| compound | symmetry | case | functional | remark | result | experiment |
|---|---|---|---|---|---|---|
| GaPb5STe5 | No. 1 | close pair | HSE06 | doubtful: it includes the strain energy of another functional's geometry | pair interaction energy (negative = attractive) -0.269 eV | - |
| cubic perovskite BaMoO3 | - | Mn incorporated on the Mo sublattice, 1 in 8 | EV93 | doubtful | spin polarisation in the vicinity of the Fermi level 2.81 % | - |
| InGaTe2 | I4/mcm | (101) surface, 13.0 Å film | r2SCAN | doubtful: the gap is so narrow that the bands may be crossed or inverted | computed minimum vertical band gap 0.328 eV | - |
| Pt3Sr | No. 12 | Ag incorporated on the Pt sublattice (site 2 of 3), 1 in 27 | PBEsol | - | density of states N(E) averaged over approximately EF ± 0.4 eV 0.563 states/eV per atom | - |
| AsBaBi2 | No. 12 | - | MACE-MPA-0 (machine-learned potential) | - | formation energy per atom -0.46 eV per atom | - |
| Cd3SnSe4 | P4/mmm | - | v2-sregTM | - | density of states N(E) averaged over approximately EF ± 0.4 eV 0.143 states/eV per atom | - |
| CoPt6Sn | P4/mmm | neutral C interstitial, 32-atom cell | r2SCAN | - | density of states N(E) averaged over approximately EF ± 0.4 eV 0.657 states/eV per atom; spin polarisation in the vicinity of the Fermi level 7.58 %; largest atomic spin magnetic moment 2.444 μ_B | - |
| PdSbSr | No. 194 | (11-20) surface, 6.7 Å film | HISS | doubtful: it includes the strain energy of another functional's geometry | γ_surf 0.93 J/m2 | - |
| Al2CaO4 | No. 11 | - | HSE06 | - | lattice parameter along the a axis 5.553 angstrom; b lattice parameter 3.766 angstrom; c-axis length 7.057 angstrom; mass per unit volume 3.628 g cm⁻³; average nearest-neighbor distance 1.945 angstrom; ∠(a, c) of the conventional cell 101.4 degrees | a = 5.556, b = 3.763, c = 7.056 Å (on the paper's own axes); Al2CaO4 (P21/c): density = 2.98 g/cm³ (printed as relative density) |
| AlGa3In4P8 | No. 6 | neutral In monovacancy (site 1 of 4), 32-atom cell | PBEsol | doubtful | net spin magnetisation per cell 0.953 μ_B | - |
| AsGaIn3P3 | No. 156 | neutral P monovacancy (next to 4 In), 32-atom cell | r2SCAN | doubtful: the moment doesn't fit the electron count, so bands are partly filled on this k-mesh | net spin magnetisation per cell 0.668 μ_B; largest atomic spin magnetic moment 0.062 μ_B | - |
| Ga4Ni3Sr3 | No. 160 | neutral O interstitial defect, 30-atom cell | vdW-DF-cx | doubtful: the average over energy may be far from the value at the Fermi level itself, and can even change the other way | density of states N(E) averaged over approximately EF ± 0.4 eV 0.507 states/eV per atom | - |
| Al4Ga2La | No. 65 | (100) surface, 8.5 Å film | r²SCAN+SOC | - | computed band gap 0.00 eV | - |
| AuTaW | No. 129 | (100) surface, 8.2 Å film | HSE06 | - | work function Φ 4.18 eV | - |
| In3N2P | No. 156 | neutral In monovacancy (site 6 of 6), 36-atom cell | r²SCAN+SOC | - | density of states N(E) averaged over approximately EF ± 0.4 eV 0.322 states/eV per atom | - |
| AlNbC2 | R-3m | (11-20) surface, 6.2 Å film | r2SCAN | - | γ_surf 2.71 J/m2 | - |